| crystal | symmetry | method | remark | formation energy [eV/atom] | experimental value |
|---|---|---|---|---|---|
| Cd4S2SeTe | P4mm | rev-vdW-DF2 | - | -0.48 | - |
| InCoVF₆ | #102 | PBE+U | - | -2.54 | - |
| PbCdTe2 | Pmn21 | PET-MAD-S 1.6 (machine-learned potential) | doubtful: it relaxed to a cell whose proportions differ from the given one's by over 8% | -0.47 | - |
| orthorhombic BaH₂ | - | PW91 | - | -0.67 | formation enthalpy = -178.7 kJ/mol, or -0.6174 eV/atom (298 K, standard enthalpy quoted from the National Bureau of Standards tables) |